We ran DFT-PBEsol on zinc-blende ZnS (F-43m) (+1% uniaxial strain along [111]) and found that its lattice constant a is 5.368 Å, its density is 4.184 g/cm³, its mean distance to the nearest neighbour is 2.323 Å, its shortest distance from Zn to its first shell of neighbours is 2.323 Å, its longest distance from Zn to its first shell of neighbours is 2.330 Å and its mean transverse strain is -0.239 %. Experimentally, unstrained ZnS (sphalerite (zinc blende), F-43m) has a = 5.409 Å. Experimentally, unstrained ZnS (sphalerite, F-43m) has a density of 4 g/cm³ (298 K).